{"compound": "Ru4TeSe7", "space_group": "R3", "system": "start: r²SCAN", "method": "GW (G0W0@r2SCAN)", "calculated band gap [eV]": 0.48}
{"compound": "(0001)-oriented Nb3Pt2B7 surface", "space_group": "P-3m1", "method": "DFT (r2SCAN)", "surface energy [J/m2]": 1.15}
{"compound": "As2Se3", "space_group": "P-1", "method": "r2SCAN+D4", "density [g/cm³]": 4.56, "energy above competing phases [meV/atom]": 18, "observed": "As2Se3 (amorphous): density 4.56 g/cm³"}
{"compound": "KBa3Ge2Ta2O12", "space_group": "Pn-3m", "method": "DFT (r2SCAN)", "formation energy [eV/atom]": -2.67}
{"compound": "Ti11Mo5N15", "space_group": "I4mm", "method": "DFT (r2SCAN)", "bulk modulus [GPa]": 310}
{"compound": "Bi2Ni5Co4S8", "space_group": "C2/m", "method": "r2SCAN+rVV10", "volume [Å³/atom]": 14.9}
{"compound": "CaMnAlO4", "space_group": "Pnma", "method": "DFT (r2SCAN)", "density [g/cm³]": 3.59, "energy above competing phases [meV/atom]": 65, "cohesive energy [eV/atom]": 5.74}
{"compound": "K2SnCl4·H2O", "space_group": "Pnma", "method": "r2SCAN+rVV10", "bulk modulus [GPa]": 17}
{"compound": "La3IrO6", "space_group": "P21/c", "method": "hybrid DFT (HSE06)", "net magnetic moment [μB/atom]": 0.00}
{"compound": "Nb3Te4", "space_group": "P6_3/m", "method": "DFT (r2SCAN)", "volume [Å³/atom]": 26.5, "observed": "volume 25.69 Å³/atom (diffraction)"}
{"compound": "LiTi2V3O12", "space_group": "Cmcm", "method": "DFT-PBEsol", "volume [Å³/atom]": 12.4}
{"compound": "MgNiAl6V8O32", "space_group": "P1", "method": "r2SCAN+rVV10", "calculated band gap [eV]": 1.30}